Simulation summary

Compound  Space group  Case  Method  Remark  Result  measured
Pb3Zn3Te5Se  No. 8  -  r2SCAN+rVV10  without LO-TO splitting  highest optical phonon frequency at Γ 244 1/cm  -
wakefieldite (yttrium orthovanadate)  -  P = 1.5 GPa  DFT-r2SCAN  without LO-TO splitting  highest optical phonon frequency at Γ 923 1/cm  YVO4 (I41/amd) at ambient pressure: highest zone-centre phonon = 892 cm⁻¹ (Raman scattering)
2-MnP4  P-1  +2% biaxial strain in the (010) plane  MACE-MPA-0+D3(BJ) (machine-learned potential)  -  softest optical mode frequency at q = 0 (negative if unstable) 98.03 1/cm  -
B5N2SbPAs  Cm  -  DFT-r2SCAN  doubtful: the cell and its end members may not have kept one structure  energy relative to the composition-weighted average of B5N2P2As and B5N2Sb2As in their Cm forms 15.82 meV atom⁻¹  -
FePtNi  No. 107  (110)-plane biaxial strain: +2.4%, cell clamped out of plane  DFT-r2SCAN  -  magnetic moment 1.42 Bohr magnetons per atom  -
orthorhombic GeS  Pnma  +4.5% shear strain between [010] and [100]  DFT-HSE06  -  computed minimum direct band gap 1.734 eV  unstrained GeS (Pnma): smallest direct gap = 1.59 eV (single crystal, 295 K, photoreflectance)
ScZrW4  No. 216  biaxial ε_∥ = -2.25%, (111) plane  r2SCAN+SOC  -  cell volume per atom 17.9 Å^3/atom  -
LuBiO4  No. 13  -  DFT-HSE06  doubtful  compression modulus 153 GPa  -
PdAuIn2  No. 123  -  DFT-PBEsol  -  ΔE_f -0.31 eV atom⁻¹  -
Ag3Cl2At  No. 44  -  DFT-r2SCAN  -  electron band mass 0.22 m_0  -
NbAl  No. 227  keeping the WAl lattice  r2SCAN+SOC  -  computed energy gap 0.00 eV  -
BaZnGa  No. 12  -  HISS  doubtful: it relaxed to a cell whose proportions differ from the given one's by over 8%  cell volume per atom 27.1 Å^3/atom  -
Be3ZnS3Se  R3m  -  PET-MAD-S 1.6+D3(BJ) (machine-learned potential)  -  ΔE_f -1.10 eV atom⁻¹  -
AuPbBi  No. 216  -  MS0  -  cell volume per atom 27.6 Å^3/atom  -
TiRh4Zn2Mg  No. 123  -  DFT-PBEsol  -  D(E) averaged from about 0.2 eV below to about 0.2 eV above E_F 0.378 states/eV per atom; Hill shear modulus 81.27 GPa; polycrystalline Young's modulus (Hill) 212.6 GPa; stiffness matrix element C11 308.6 GPa; stiffness matrix element C12 107.9 GPa; stiffness matrix element C13 145.2 GPa  -
Zr5Zn  No. 189  shear strain of +2.25% between the [1-100] and [11-20] directions  DFT-PBEsol  without LO-TO splitting  highest optical phonon frequency at Γ 190 1/cm  -
Cs5AuO2Se  No. 123  -  evGW0@PBEsol  -  computed minimum direct band gap 2.529 eV  -
TaHf2MoCo2  No. 42  -  SevenNet-l3i5 (machine-learned potential)  -  Hill shear modulus 38.52 GPa; polycrystalline Young's modulus (Hill) 108.3 GPa; Poisson's ratio (Voigt–Reuss–Hill average) 0.406; longitudinal sound velocity v_l (polycrystalline) 4.342 km s⁻¹; isotropic aggregate V_S 1.727 km s⁻¹; θ_D from elastic constants 230.6 K  -
TiIrSb  No. 216  keeping the TiIrBi lattice  DFT-r2SCAN  -  computed energy gap 1.04 eV  unstrained TiIrSb (F-43m): optical gap = 2.4 eV (diffuse reflectance)
PtGe2 (platinum digermanide)  No. 225  keeping the PtSn2 lattice  rev-vdW-DF2  without LO-TO splitting  highest optical phonon frequency at Γ 74 1/cm  -
BeCd2O3  No. 44  -  DFT-PBEsol  -  cell volume per atom 12.3 Å^3/atom  -
Sr9Te2Se  No. 12  -  DFT-r2SCAN  without LO-TO splitting  highest optical phonon frequency at Γ 126 1/cm  -
PtAsO2F6  No. 65  -  HSE06+D3(BJ)  doubtful  computed energy gap 1.11 eV  -
cubic cesium sodium iron chloride  -  shear strain of +2.25% between the [001] and [110] directions  PBEsol+SOC  -  maximum site-projected spin moment 3.864 μB; magnitude of the largest atomic orbital magnetic moment 0.034 μB  unstrained Cs2NaFeCl6 (Fm-3m): ordered moment = 3.4 μB (for Fe, 1.5 K, neutron powder diffraction)
NbW2Mo9  Immm  +0.75% biaxial strain in the (010) plane  HISS  -  computed energy gap 0.00 eV  -
TaAuAl  I4mm  -  DFT-PBEsol  -  D(E) averaged from about 0.2 eV below to about 0.2 eV above E_F 0.541 states/eV per atom; average Fermi velocity 4.052 10⁵ m/s; Hill shear modulus 62.85 GPa; polycrystalline Young's modulus (Hill) 168.5 GPa; stiffness matrix element C11 267.4 GPa; stiffness matrix element C12 125.8 GPa  -
Ba6ZrSe2S6  No. 225  -  vdW-DF3-opt1  -  cell volume per atom 33.3 Å^3/atom  -
ScPtPdIn  F-43m  -2.4% biaxial strain in the (111) plane  MACE-MPA-0 (machine-learned potential)  -  softest optical mode frequency at q = 0 (negative if unstable) 70.98 1/cm  -
ordered In0.75Al0.25As0.5Sb0.5  No. 25  -  PET-OMAD-S (machine-learned potential)  without LO-TO splitting  highest optical phonon frequency at Γ 317 1/cm  -
BiIn2SbTe6  Cm  -  rVV10  -  computed energy gap 0.00 eV  -
AgGaGeSe4  I-4  -  DFT-PBEsol  -  electron band mass 0.13 m_0  -
greenockite (cadmium(II) sulfide)  -  uniaxial strain ε = -2.25% along [1-100]  HISS+SOC  -  softest optical mode frequency at q = 0 (negative if unstable) 45.93 1/cm  -